First-principles data

DFT-LDA predicts that GeSb$_2$Te$_4$ [R-3m] has a V/N of 28.8 Å3/atom.
GGA-PBE predicts that cubic PbHfO$_3$ has a V/N of 14.3 Å3/atom. As measured, PbHfO3 (Pbam) has a volume of 14.12 Å³/atom (diffraction).
PBE+U gives Y4V3SnO14 [R-3m] a V/N of 12.1 Å3/atom.
GGA-PBEsol predicts that Mg5ZnO6 [C2/m] (-2.4% biaxial strain in the (001) plane) has a V/N of 9.1 Å3/atom.
GGA-PBEsol predicts that CoCuSi2 [Pmc21] has a V/N of 12.2 Å3/atom.
PET-MAD-S 1.6 (machine-learned potential) predicts that fluorite-type CoSi2 [Fm-3m] (-0.8% biaxial strain in the (001) plane) has a V/N of 12.4 Å3/atom. As measured, unstrained CoSi2 (Fm-3m) has a volume of 12.87 Å³/atom (diffraction).
PET-MAD-S 1.6 (machine-learned potential) gives Sn$_3$Si$_4$Ge$_7$ [R3m] (+0.8% biaxial strain parallel to (0001)) a V/N of 24.7 Å3/atom.
r²SCAN gives rock-salt SiC a V/N of 8.2 Å3/atom. When SiC (R3m) is measured, the volume is 10.36 Å³/atom (diffraction).
SevenNet-l3i5 (machine-learned potential) gives GeCr$_2$O$_4$ [Fd-3m] (remark: not the ground state) a V/N of 12.1 Å3/atom.
GGA-PBE gives orthorhombic perovskite SrZrO$_3$ [Pnma] a V/N of 14.2 Å3/atom. In experiments on it, the volume is 13.79 Å³/atom (diffraction).
GGA-PBE gives orthorhombic tridymite (SiO$_2$) [C222$_1$] a V/N of 15.7 Å3/atom. Measurements on it find a volume of 15.08 Å³/atom (diffraction).
GFN1-xTB (tight binding) gives NbW$_3$S$_7$Se [P3m1] (ε_[1-100] = -1%, uniaxial) a V/N of 17.0 Å3/atom.
r²SCAN predicts that Hf$_3$Nb$_3$C$_4$ [P3m1] (under 8 GPa) has a V/N of 13.6 Å3/atom.
SevenNet-0 (machine-learned potential) predicts that spinel Sc$_2$MnS$_4$ (ε_[001] = +0.8%, uniaxial) has a V/N of 21.4 Å3/atom. In the lab, unstrained Sc2MnS4 (Fd-3m) shows a volume of 21.30 Å³/atom (diffraction).
RPBE gives Sc3InN4 [Pm-3m] a V/N of 12.2 Å3/atom.
GGA-PBEsol predicts that Ga$_4$P$_3$As [Amm2] has a V/N of 20.7 Å3/atom.
optB88-vdW gives NbMoS$_4$ [Pm] a V/N of 19.0 Å3/atom.
GGA-PBE gives Zr$_2$TiN$_3$ [C2/m] (ε_[010] = -2.4%, uniaxial) a V/N of 11.2 Å3/atom.
PET-MAD-S 1.6 (machine-learned potential) predicts that B$_4$PAsSb$_2$ [P3m1] has a V/N of 15.4 Å3/atom.
DFT-LDA predicts that CoNi$_3$Si$_8$ [R-3m] (ε_[100] = +2%, uniaxial) has a V/N of 12.7 Å3/atom.
PET-OMAD-S (machine-learned potential) predicts that CSi$_2$N$_4$ [P2$_1$/m] has a V/N of 9.0 Å3/atom.
GGA-PBEsol predicts that Co2ZrSi6 [P-3m1] has a V/N of 14.4 Å3/atom.
vdW-DF predicts that ZrOS [P3m1] has a V/N of 18.9 Å3/atom. Measurements on ZrOS (P213) find a volume of 15.40 Å³/atom (diffraction).
rigid-ion Morse (force field) predicts that MgO [Pm-3n] (-3% biaxial strain in the (001) plane) has a V/N of 14.4 Å3/atom. When unstrained MgO (Fm-3m) is measured, the volume is 9.35 Å³/atom (300 K, diffraction).